Hf2ZrS2Se4, sheet, under an in-plane biaxial strain of -1% | HSE06@PBE | E_vac − E_VBM: 6.1 eV
yttrium orthoscandate in P3m1, #156 | DFT-PBE | length of lattice vector a: 3.543 Å | c-axis lattice parameter: 5.795 Å | density ρ: 4.794 g/cc | average nearest-neighbor distance ⟨dNN⟩: 2.172 Å [observed: YScO3 (perovskite, Pnma): density = 4.931 g/cm³ (from unit-cell volume)]
wurtzite GaP in P63mc, +4.5% biaxial strain in the (11-20) plane | PBE+D3(BJ) | theoretical min. direct gap: 0.741 eV [observed: GaP (P63mc): band gap = 2.19 eV (nanostructure, film, 10 K, photoluminescence excitation)]
ReSeTe, sheet | DFT-PBE (remark: doubtful) | work function: 3.5 eV
TiSn3O8 in Immm, #71, ε = -4.5% along [100], all other strain components zero | PET-MAD-S 1.6 (machine-learned potential) | lowest optical-branch frequency at the BZ center (negative for an imaginary mode): 60.33 cm-1
PtZnSeTe in P4/mmm, #123, uniaxial strain ε = -1.2% along [110] | DFT (r2SCAN) | length of lattice vector a: 3.849 Å | c-axis lattice parameter: 5.454 Å | density ρ: 9.600 g/cc | average nearest-neighbor distance ⟨dNN⟩: 2.700 Å | minimum first-shell distance around Zn: 2.700 Å | longest Zn bond length in the first coordination shell: 2.743 Å
ZnSnBr6, sheet, +4% biaxial strain in its plane | hybrid DFT (HSE06) | theoretical band gap: 3.1 eV
CdZnO2 in P4/mmm | r2SCAN+rVV10 | volume: 12 Å³/atom
Al2AsSb in P-4m2, #115, same cell size and shape as Ga2AsSb | hybrid DFT (HSE06) | theoretical min. direct gap: 1.310 eV
Ti2N2O in Cmc21, #36 | DFT-PBEsol | formation energy: -1.8 eV/atom
BiAsSe2Te, sheet | DFT (r2SCAN) (remark: doubtful) | electron affinity: 5.0 eV
Zn3SiO5 in P4/nmm, -1% biaxial strain in the (001) plane | PBE0@PBE | theoretical band gap: 4.3 eV
SbSeS in C2/m, on the lattice of BiSeS | vdW-DF-C09 | theoretical band gap: 0.6 eV
Ba2InNbO6 in P4/mmm, +3% biaxial strain in the (001) plane | SevenNet-l3i5 (machine-learned potential) | energy difference ΔE with respect to the unstrained lattice: 22.01 meV atom⁻¹ | avg. in-plane stress (+ = tension): 7.463 GPa
GaBNSb in R3m, #160 | DFT (LDA) | formation energy: -0.1 eV/atom
Mg7ZnO8 in P2/m, #10, pressure: 3 GPa | LAK | theoretical min. direct gap: 4.792 eV
1T-stannic selenide in P-3m1, #164, +2.4% (0001) biaxial strain | PET-OMAD-S+D3(BJ) (machine-learned potential) (remark: doubtful: it relaxed to a cell whose proportions differ from the given one's by over 8%; without LO-TO splitting) | highest Γ-point phonon frequency: 216 cm-1
Ga2SeS in P-6m2, -2% uniaxial strain along [1-100] | revPBE+D3(BJ) | theoretical min. direct gap: 1.304 eV
HfSnS2Se2 in P2/m, #10, +0.5% (100) biaxial strain | PBE+D3(BJ) | volume: 24 Å³/atom
MgZnO2 in Pmc21, #26, uniaxial strain ε = +0.8% along [100] | PET-MAD-S 1.6 (machine-learned potential) | lowest optical-branch frequency at the BZ center (negative for an imaginary mode): 100.5 cm-1
Hf3Zr2N5 in R-3m, #166 | MACE-MPA-0 (machine-learned potential) | volume: 12 Å³/atom
zirconium(IV) iodide in P2/c, #13, pressure: 6 GPa | PBE+D3(BJ) | volume: 32 Å³/atom
Ni4Cu5Sn3 in P3m1 | DFT-PBEsol | average DOS within approximately ±0.4 eV of the Fermi level: 0.436 states/eV per atom
MgCdSe2 in R3m, #160, same cell size and shape as MgZnSe2 | DFT-PBE | lowest optical-branch frequency at the BZ center (negative for an imaginary mode): 27.00 cm-1
NbVO4 in I41md | DFT (r2SCAN) (remark: doubtful: it includes the strain energy of another functional's geometry) | formation energy: -2.7 eV/atom
In2AlGaP4 in Pm | DFT-PBE | theoretical min. direct gap: 0.946 eV
Ba2SrSn3O9 in P4/mmm, -3% biaxial strain in the (001) plane | DFT-PBEsol | energy difference ΔE with respect to the unstrained lattice: 28.96 meV atom⁻¹ | avg. in-plane stress (+ = tension): -11.62 GPa
Ge2SiC in Pmm2, #25 | WC | lowest optical-branch frequency at the BZ center (negative for an imaginary mode): 129.0 cm-1
Ag2CO3 in C2/c | DFT-PBE | electron effective mass m*: 0.93 m_e
TaNbN2 in P-6, #174 | PET-MAD-S 1.6 (machine-learned potential) | formation energy: -1.3 eV/atom
Zr2GeSiO8 in Pmmm, #47 | DFT-PBEsol | formation energy: -2.7 eV/atom
TlScTe2 in P4/mmm, #123, same cell size and shape as TlGaTe2 | DFT (LDA) (remark: doubtful) | average DOS within approximately ±0.2 eV of the Fermi level: 0.798 states/eV per atom | Fermi velocity averaged over the Fermi surface: 3.931 10⁵ m/s